Calculated properties

According to r2SCAN+U, CuV2O4 [C2/c] has a calculated min. direct gap of 0.43 eV.

According to DFT-HSE06, Bi$_{4}$F$_{3}$IOTe$_{3}$ [Cm] has a calculated E$_{gap}$ of 1.07 eV.

According to DFT-r2SCAN, B$_{2}$BeN$_{2}$O [P3m1] has a magnetization M of 0.00 Bohr magnetons per atom.

At the r2SCAN+rVV10 level, Mn3CoSb5 [P63/mmc] shows a magnetization M of 1.34 Bohr magnetons per atom.

According to DFT-r2SCAN, intermetallic Co$_{6}$Ir [Fm$\bar{3}$m] has an E$_{form}$ of 0.24 eV atom⁻¹.

At the DFT-r2SCAN level, intermetallic Mn$_{2}$Pt$_{2}$Al [I4/mmm] shows an E$_{form}$ of -0.71 eV atom⁻¹.

According to DFT-r2SCAN, intermetallic TbV$_{4}$Fe$_{8}$ [I4/mmm] has an average volume per atom of 13.6 Å³ per atom.

According to r2SCAN+U, Ni$_{2}$O$_{8}$P$_{2}$Sr [R$\bar{3}$] has a density of 4.50 g cm⁻³ and an energy above the convex hull of competing phases of -3 meV atom⁻¹.

At the DFT-PBEsol level, Heusler Co$_{2}$SnZr shows an average volume per atom of 14.9 Å³ per atom. When it is measured, the volume is 15.13 Å³/atom (diffraction).

According to r2SCANh, Mg$_{3}$Sb$_{2}$ (magnesium antimonide) [I4$_{1}$/acd] has a magnetization M of 0.00 Bohr magnetons per atom.

At the r2SCAN+rVV10 level, Mn$_{3}$CoP$_{3}$ (manganese cobalt phosphide) [Cmcm] shows a maximum local magnetic moment of 3.54 Bohr magnetons, a J$_{s}$ of 0.00 T, an absolute spin polarisation at the Fermi level of 0.00 % and a ferromagnetic stabilization energy relative to the lowest competing magnetic order of -102 meV per magnetic atom.

According to DFT-r2SCAN, SrGe$_{2}$ (strontium germanide) [R$\bar{3}$m] has an average volume per atom of 26.6 Å³ per atom. Measurements on SrGe2 (P-3m1) find a volume of 25.11 Å³/atom (diffraction).